Sr2PtAuGa12 in I4/mmm, tetragonal, (100)-plane biaxial strain: +3%
functional: DFT (r2SCAN)
average volume per atom: 20.4 Å^3/atom

LiO in Cmce, orthorhombic
functional: hybrid DFT (HSE06)
average volume per atom: 8.7 Å^3/atom
experimental value: LiO (P63/mmc): volume = 8.37 Å³/atom (diffraction)

InB4P5 in R3m
functional: DFT (r2SCAN)
average volume per atom: 14.3 Å^3/atom

IrSnSe4 in P2/m, monoclinic
functional: HSE06+D3(BJ)
average volume per atom: 20.7 Å^3/atom

ThTlAuSe3 in Cmcm
functional: DFT (PBEsol)
average volume per atom: 26.7 Å^3/atom

PrNiSi in P4/nmm, tetragonal
functional: SevenNet-0 (machine-learned potential)
average volume per atom: 19.5 Å^3/atom

Sn3ZrS4Se4 in P2/m, monoclinic
functional: PET-MAD-S 1.6+D3(BJ) (machine-learned potential)
average volume per atom: 24.6 Å^3/atom

LaNi in Cmcm, orthorhombic
functional: hybrid DFT (HSE06)
average volume per atom: 22.9 Å^3/atom